At the r2SCAN+U level, O12Pd3Ta2Ti2 (C2/m) shows a mean atomic volume of 11.3 A^3/atom. According to r2SCAN+rVV10, SnTe (P2_13) has a mean atomic volume of 32.8 A^3/atom. In experiments on SnTe (Fm-3m), the volume is 31.11 Å³/atom (diffraction). At the r2SCAN meta-GGA level, ReW (P2_1/m) shows a mean atomic volume of 15.3 A^3/atom. At the r2SCAN meta-GGA level, AgAsO4Zn (P6_3) shows a mean atomic volume of 14.1 A^3/atom. At the r2SCAN+rVV10 level, Ba8Fe3GaS16 (Pm) shows a mean atomic volume of 25.6 A^3/atom. At the DFT (PBEsol) level, Pt6Rh29Ta5 (P-6m2) shows a mean atomic volume of 14.1 A^3/atom. At the HSEsol level, Ba8K8Nb7ReS32 (Pm) (ISPIN = 1) shows a mean atomic volume of 28.0 A^3/atom. At the r2SCAN meta-GGA level, GeIr2Ni3SbZn4 (Cmmm) shows a mean atomic volume of 14.6 A^3/atom. At the r2SCAN+rVV10 level, InMg2N4Nb (I-42m) shows a mean atomic volume of 13.6 A^3/atom. At the r2SCAN meta-GGA level, NiSn2 (Cmce) shows a mean atomic volume of 19.5 A^3/atom. At the r2SCAN meta-GGA level, ZrCuSb2 (Pmmn) shows a mean atomic volume of 21.4 A^3/atom. According to r2SCAN meta-GGA, Ba2CuO10Ta3 (P4/mmm) has a mean atomic volume of 15.9 A^3/atom. At the r2SCAN meta-GGA level, Cd4Ru3Ta2 (I4/mmm) shows a mean atomic volume of 17.9 A^3/atom. According to r2SCAN+rVV10, CsHf2N5Sc2 (C2/m) (ISPIN = 1) has a mean atomic volume of 16.1 A^3/atom. At the r2SCANh level, N2SrZr (R-3m) shows a mean atomic volume of 14.5 A^3/atom. At the r2SCAN meta-GGA level, BaSr(O2)2 (C2/m) shows a mean atomic volume of 15.2 A^3/atom.